crystal  space group  system  method  remark  theoretical band-gap energy [eV]  experiment
zirconia (ZrO2)  Pca21  -  HSE06  -  5.5  ZrO2 (phase not stated): band gap 5.8 eV
Ti3CuS  Cmcm  -  HSE06  -  0.0  -
Bi3InO6  P-1  treated as non-magnetic  r²SCANh  -  3.3  -
CdZn4Se5  I-4m2  -  HSE06  -  2.2  Cd0.2Zn0.8Se (alloy, zincblende, F-43m): band gap 2.37 eV (film, 300 K, spectroscopic ellipsometry)
Be2PbSnP4  I-4  -  DD-r²SCANH with spin-orbit coupling  -  0.7  -
rhodium(III) oxide(II)  -  -  r2SCAN  -  1.0  Rh2O3 (I, R-3c): band gap 1.4 eV
Sr3SbP  P21/c  -  HSE06  -  1.3  -
sodium triniobate (NaNb3O8)  Ibam  -  r2SCAN  -  2.8  -
Li3LaAs2  P-3m1  -  HSE06+D3  -  0.7  -
RbMn4O8  C2/m  -  r2SCAN  -  0.0  -
CdTi(BO3)2  R-3  -  HSE06  -  4.5  -
Nd5As2O10Cl  C2/m  -  HSE06  4f levels left out  4.5  -
Sm2ZrS5  Pnma  -  r²SCAN+rVV10  4f levels left out  1.4  -
Nb8Fe  Fmmm  -  r2SCAN  -  0.0  -
BaYCuSe3  Cmcm  -  HSE06  -  1.8  -
Mg5SeS4  R-3m  -  DD-RSH-CAM with spin-orbit coupling  -  3.4  -
ScGaO3  P63cm  -  an optimally tuned hybrid with spin-orbit coupling  -  5.8  -
Cd2SiTe4  I-4  -  G0W0 with spin-orbit coupling  -  1.9  -
B4C  Cm  -  HSE06  -  3.8  B4C (R-3m): band gap 2.09 eV (boron carbide, exact stoichiometry not stated; later revised value)
Rb2ZrTe3O12  R-3m  -  r2SCAN  -  2.5  -
PKU-5 (Al4B6O15)  -  -  DD-RSH-CAM  -  10.5  -
Ge2Se3  P-31m  -  HSE06  -  1.3  Ge2Se3 (amorphous): optical gap 1.8 eV
Y4AgS2  Cmcm  -  r2SCAN  -  0.0  -
Mg2HgTe3  Cc  -  DD-r²SCANH with spin-orbit coupling  -  2.1  -
Pb16MnZr15O48  P1  -  HSE06  -  3.0  -
K24Ag7SbF48  P-1  -  r2SCAN  -  0.1  -
Tb2Mg  I4/mmm  -  r2SCAN  4f levels left out  0.0  -
CaGeN  P4/nmm  -  r2SCAN  -  0.0  -
Sr5Ti2N6  P-1  -  HSE06  -  2.4  -
KAgZrS3  Cmcm  -  DD-r²SCANH with spin-orbit coupling  -  2.0  -
fluorite calcium fluoride  -  -  HSE06  -  9.5  band gap 12.5 eV
TcCd11As24  C222  -  r²SCANh  -  0.3  -